First-principles data

We ran DFT-r2SCAN on rhombohedral Cr₃Al (R-3m) and found that its D_calc is 5.72 g/cm^3, its ΔE vs. competing phases is 0 meV per atom and its crystal binding energy relative to isolated atoms is 3.65 eV atom⁻¹.

We ran DFT-r2SCAN on tetragonal LiCuIn₂S₄ (I-4) and found that its cell volume per atom is 21.9 A^3/atom.

When NaCl-type SrTe is calculated with derived from r2SCAN and from the RPA on formation and cohesion (on r2SCAN's orbitals), the RPA correction to the DFT formation energy is 0.021 eV atom⁻¹.

When Ba2SrY2Cu2PtO10 (C2/m) is calculated with r2SCAN+U, the largest local moment is 0.64 Bohr magnetons, the magnetisation μ_0M is 0.00 T and the min(E_non-FM) − E_FM is -3 meV per magnetic atom.

We ran DFT-r2SCAN on the (11-20) surface of Pt2In3 (P-3m1) and found that its surface energy per unit area is 0.95 J/m^2.

We ran DFT-r2SCAN on orthorhombic Hf₂ZrN₄ (Cmcm) and found that its net spin moment is 0.00 μB per atom.

We ran DFT-r2SCAN on rhombohedral Mg₂GaSbO₆ (R3) and found that its formation energy per atom is -2.32 eV atom⁻¹.

We ran r2SCAN+DMFT at 600 K with a fixed double counting on orthorhombic MnNi₅ (Cmmm) and found that its percentage of magnetic-ion-derived states at the poorer edge of the DMFT gap E_g, reported as 0 if E_g is zero or set by a wide band is 0.00 %.

We ran HSE06+D3 on ZrSnO3 (R-3) and found that its calculated VBM–CBM gap is 2.82 eV.

When the (041) surface of Mn5Ga (Cmmm) is calculated with DFT-r2SCAN, the surface energy per unit area is 1.71 J/m^2.

We ran DFT-HSE06 on MgSc2O4 (Fd-3m) and found that its calculated VBM–CBM gap is 5.73 eV.

We ran the RPA on the spins' coupling (on r2SCAN+U's orbitals) on monoclinic TiV₃O₉ (Cc) (remark: too small to rank the orders) and found that its E_AFM − E_FM (RPA) is -1 meV per magnetic atom.

We ran r2SCAN+DMFT at 600 K with a fixed double counting, paramagnetic on tetragonal Fe₂Ir₃ (I4/mmm) (double counting: fixed, kelvin: 600) and found that its DMFT-calculated electronic gap of the paramagnet is 0.0 eV and its max. local √⟨m_z²⟩ (DMFT) is 2.16 Bohr magnetons.

When cubic RhHg₄ (Im-3m) is calculated with PBEsol+DMFT at 600 K with a fixed double counting, paramagnetic, the DMFT-calculated electronic gap of the paramagnet is 0.0 eV, the DMFT mass enhancement is 1.05, the DMFT Sommerfeld coefficient per mole of formula units is 6.0 mJ/(mol K²), the max. local √⟨m_z²⟩ (DMFT) is 1.02 Bohr magnetons and the largest PM-state long-lived site magnetic moment along one axis calculated with DMFT is 0.00 Bohr magnetons.

We ran DFT-HSE06 on cubic Li₅GaF₈ (P4₃32) and found that its calculated min. direct gap is 8.99 eV and its calculated band-gap energy (incl. SOC) is 8.97 eV.

We ran r2SCAN+rVV10 on orthorhombic Sb₂Te₃ (Pnma) and found that its formation energy per atom is -0.10 eV atom⁻¹. Measurements on Sb2Te3 (rhombohedral, R-3m) find a formation enthalpy of -56.5 kJ/mol (298 K).

We ran DFT-r2SCAN on the (110) facet of K2NiF4-type Sr₂TiO₄ and found that its surface energy per unit area is 1.00 J/m^2.

When corundum-type Ga₂O₃ is calculated with the RPA on the bulk modulus (on r2SCAN's orbitals), the bulk modulus in the random-phase approximation is 234.1 GPa. As measured, it has a bulk modulus of 220 GPa (powder, synchrotron X-ray diffraction in a diamond-anvil cell).

We ran DFT-HSE06 on α-SnS (Pnma) and found that its calculated min. direct gap is 1.48 eV and its calculated band-gap energy (incl. SOC) is 1.16 eV. Experimentally, SnS (Pnma) has a smallest direct gap of 1.39 eV (alpha-SnS, orthorhombic Pnma, single crystal, 27 K, spectroscopic ellipsometry) and a band gap of 1.1 eV (herzenbergite, indirect).

When monoclinic Li₂AgF₄ (C2/c) is calculated with DFT-HSE06, the calculated VBM–CBM gap is 2.88 eV.

When hexagonal CaSc₂O (P6₃/mmc) (NSP calculation) is calculated with DFT-r2SCAN, the D_calc is 3.01 g/cm^3, the crystal binding energy relative to isolated atoms is 4.63 eV atom⁻¹ and the total DOS at the Fermi energy is 0.554 per eV per atom.

We ran DFT-r2SCAN on hexagonal Zr₆ZnBi₂ (P-62m) and found that its shear modulus is 58 GPa and its Young's modulus of elasticity is 148 GPa.

We ran r2SCAN+rVV10 on BaSn3S4 (Pm) and found that its incompressibility is 39 GPa.

We ran DFT-r2SCAN on tetragonal Ti₅Te₄ (I4/m) and found that its direction-averaged CLTE at 300 K (full QHA with r2SCAN) is 17.3 ×10⁻⁶ K⁻¹, its degree of cancellation of the positive thermal expansivity contribution by negative-γ phonon modes at T = 300 K (r2SCAN meta-GGA) is 0.00 %, its lowest linear thermal expansion coefficient in any direction at 300 K (r2SCAN) is 10.5 ×10⁻⁶ K⁻¹ and its maximum coefficient of linear thermal expansion in any direction at 300 K (r2SCAN) is 25.8 ×10⁻⁶ K⁻¹.